DFT results

ZrNBr, C substituting for N in a sheet, 1 in 8 | WC | calculated largest eigenvalue gap in the neighborhood of the Fermi level: 1.475 eV | calculated ε(lowest unoccupied) − ε(highest occupied): 0.000 eV
Al₆InP₅As₂ [Imm2], neutral P-on-As antisite defect (P_{As}) (next to 2 Al and 2 In), 28-atom cell | HSE06@PBE | calculated largest eigenvalue gap in the neighborhood of the Fermi level: 2.019 eV | calculated ε(lowest unoccupied) − ε(highest occupied): 2.019 eV
Si [R-3m], under -2.4% of biaxial strain in the (111) plane | GGA-PBE | calculated largest eigenvalue gap in the neighborhood of the Fermi level: 0.352 eV | calculated ε(lowest unoccupied) − ε(highest occupied): 0.352 eV [experimental value: unstrained Si (phase not stated): band gap 1.12 eV (indirect, intrinsic)]
Y3ScO6 [R3], Hf substituting for Y (site 2 of 3), 1 in 9 | r²SCAN | calculated largest eigenvalue gap in the neighborhood of the Fermi level: 4.764 eV | calculated ε(lowest unoccupied) − ε(highest occupied): 0.000 eV
ordered Hf₀.₅Zr₀.₅SiO₄ [I-4m2], neutral Si vacancy (V_{Si}) (site 1 of 2), 36-atom cell | GGA-PBE | calculated largest eigenvalue gap in the neighborhood of the Fermi level: 3.816 eV | calculated ε(lowest unoccupied) − ε(highest occupied): 0.000 eV
Bi3SbSe2Te4 [Cm], neutral Se vacancy (site 1 of 2), 30-atom cell | HSE06@PBE | calculated largest eigenvalue gap in the neighborhood of the Fermi level: 0.437 eV | calculated ε(lowest unoccupied) − ε(highest occupied): 0.437 eV
BiNa₃Se₄ [I-43m], Ge on the Bi site (Ge_{Bi}), 1 in 4 | rev-vdW-DF2 | calculated largest eigenvalue gap in the neighborhood of the Fermi level: 1.077 eV | calculated ε(lowest unoccupied) − ε(highest occupied): 0.000 eV
ZnSiO3 [C2/m] | GGA-PBE | calculated largest eigenvalue gap in the neighborhood of the Fermi level: 3.119 eV | calculated ε(lowest unoccupied) − ε(highest occupied): 3.119 eV
ordered GaP₀.₅As₀.₅ [P3m1], In on the Ga site (In_{Ga}) (site 1 of 6), 1 in 18 | HSE06@PBE | calculated largest eigenvalue gap in the neighborhood of the Fermi level: 1.321 eV | calculated ε(lowest unoccupied) − ε(highest occupied): 1.321 eV [experimental value: undoped GaP0.5As0.5 (alloy, F-43m): band gap 2.0 eV (300 K)]
ordered ZnS₀.₅Se₀.₅ [P-4m2], neutral Zn-on-Se antisite defect (Zn_{Se}), 32-atom cell | HSE06@PBE | calculated largest eigenvalue gap in the neighborhood of the Fermi level: 1.927 eV | calculated ε(lowest unoccupied) − ε(highest occupied): 1.927 eV
huntite-type Fe₃YB₄O₁₂ [R32], N on the O site (N_{O}) (site 3 of 3), 8.33% N | HSE (remark: not the ground state) | calculated largest eigenvalue gap in the neighborhood of the Fermi level: 1.814 eV | calculated ε(lowest unoccupied) − ε(highest occupied): 1.814 eV | total magnetization of the cell: 14 μ_B | maximum site-projected spin moment: 4.292 μ_B
GeSi₂N₄ [I-42d], neutral Si vacancy (V_{Si}), 28-atom cell | GGA-PBEsol | calculated largest eigenvalue gap in the neighborhood of the Fermi level: 2.366 eV | calculated ε(lowest unoccupied) − ε(highest occupied): 0.000 eV
Al₄RuOs [C2/m] | HSE | calculated largest eigenvalue gap in the neighborhood of the Fermi level: 0.717 eV | calculated ε(lowest unoccupied) − ε(highest occupied): 0.717 eV
BiTeCl [P63mc], under -1% of biaxial strain in the (0001) plane (on the ordered crystal's own axes) | HSE | calculated largest eigenvalue gap in the neighborhood of the Fermi level: 1.828 eV | calculated ε(lowest unoccupied) − ε(highest occupied): 1.828 eV [experimental value: unstrained BiTeCl (polar hexagonal layered, P63mc): band gap 0.7 eV (optical spectroscopy)]
LiC [Immm], Al substituting for C, 1 in 16 | GGA-PBEsol | calculated largest eigenvalue gap in the neighborhood of the Fermi level: 0.784 eV | calculated ε(lowest unoccupied) − ε(highest occupied): 0.026 eV
ordered Al₀.₂₅Ga₀.₇₅N [P3m1], neutral Al vacancy (V_{Al}), 32-atom cell | PBEsol0 (remark: doubtful: the moment doesn't fit the electron count, so bands are partly filled on this k-mesh) | calculated largest eigenvalue gap in the neighborhood of the Fermi level: 1.673 eV | calculated ε(lowest unoccupied) − ε(highest occupied): 0.000 eV | total magnetization of the cell: 1.5 μ_B | maximum site-projected spin moment: 0.598 μ_B [experimental value: Al0.25Ga0.75N (alloy, P63mc): band gap 3.95 eV (film, 106 nm, 300 K, spectroscopic ellipsometry)]